Calculated properties

GaInS2, sheet, two layers, parallel, S over a hollow | HSE06@PBE | computed Eg: 2.28 eV
GaInSeS in P21, 2 + 2 superlattice | GGA-PBEsol (remark: doubtful: the k-points may have missed a band edge, or a crossing of bands) | computed Eg: 1.06 eV
NiPtFe2 in P4/mmm | LDA (remark: doubtful: it includes the strain energy of another functional's geometry) | enthalpy of formation: -0.10 eV atom⁻¹
MoTaZr in Cmme, 2 + 2 superlattice | GGA-PBE | volumetric mass density: 10.87 g/cm^3 | mean distance to the closest neighbouring atom: 2.684 Å | a-axis lattice constant: 4.928 Å | unit-cell parameter b: 13.64 Å | length of lattice vector c: 6.697 Å | mean nearest-neighbour (NN) distance of tantalum for a coordination number of 14: 3.103 Å
GaBIn2P4 in P-4m2, 1 + 1 superlattice | PET-MAD-S 1.6 (machine-learned potential) | enthalpy of formation: -0.18 eV atom⁻¹
perovskite barium tin oxide | GGA-PBEsol | computed Eg: 0.86 eV [measured: band gap = 2.99 eV (cubic perovskite, single crystal, 300 K, optical absorption)]
MoWS2Te2 in P3m1 | rev-vdW-DF2 | cell volume per atom: 21.2 Å³ per atom
SnHfPbBaO6 in P4/mmm, 2 + 2 superlattice | vdW-DF-cx | electron effective mass: 0.40 m_0
AgCd in P-6m2, 3 + 3 superlattice | LDA | cell volume per atom: 17.6 Å³ per atom [measured: AgCd (Pm-3m): volume = 18.46 Å³/atom (diffraction)]
TaYSiGe in Pc, 2 + 2 superlattice | GGA-PBE | enthalpy of formation: -0.45 eV atom⁻¹
MoTeSe in P63mc | GGA-PBE | electron effective mass: 0.55 m_0
NbTaAsP in Pmm2, 4 + 4 superlattice | RPBE | cell volume per atom: 17.2 Å³ per atom
AlGa2BP4 in Pm | HSE | computed Eg: 1.47 eV
Ta2TiZrSi3Ge in Pm, 1 + 1 superlattice | optB88-vdW (remark: doubtful: it includes the strain energy of another functional's geometry) | enthalpy of formation: -0.28 eV atom⁻¹
Pt2La2SiGe in Imm2, 1 + 1 superlattice | r²SCAN+rVV10 | DOS within ~0.4 eV of EF: 0.597 states/eV per atom
ZnCd2SeSTe in Pmm2, 1 + 1 superlattice | SevenNet-0 (machine-learned potential) | compression modulus: 44 GPa
WSeS (tungsten sulfide selenide) in P-6m2, 4 + 4 superlattice | HSE06@PBE | computed Eg: 1.00 eV [measured: WSeS (P3m1): optical gap = 1.9 eV (film, 1 layer, 0 K, photoluminescence)]
AlInGa2N2As2 in Pmm2, 2 + 2 superlattice | GGA-PBEsol | enthalpy of formation: -0.19 eV atom⁻¹
ZnCd2Pt in Pmm2 | GGA-PBE | a-axis lattice constant: 3.036 Å | unit-cell parameter b: 4.609 Å | length of lattice vector c: 5.114 Å | volumetric mass density: 11.26 g/cm^3 | mean distance to the closest neighbouring atom: 2.814 Å | mean nearest-neighbour (NN) distance of platinum for a coordination number of 12: 2.924 Å
AgCuTa2S4 in P3m1, 1 + 1 superlattice | r²SCAN | DOS within ~0.4 eV of EF: 0.101 states/eV per atom
CsSnClIBr in Pmmm, 1 + 1 superlattice | HSE06@PBE | computed Eg: 1.95 eV
GaInSb2 in P3m1, 3 + 3 superlattice | WC (remark: doubtful: it includes the strain energy of another functional's geometry) | enthalpy of formation: -0.07 eV atom⁻¹
GdScO3 (gadolinium scandium oxide) in P-3m1, 4 + 4 superlattice | GGA-PBE | enthalpy of formation: -3.35 eV atom⁻¹
NiSO, sheet, two layers, turned 180°, O over Ni | rev-vdW-DF2 (remark: doubtful) | WF: 5.40 eV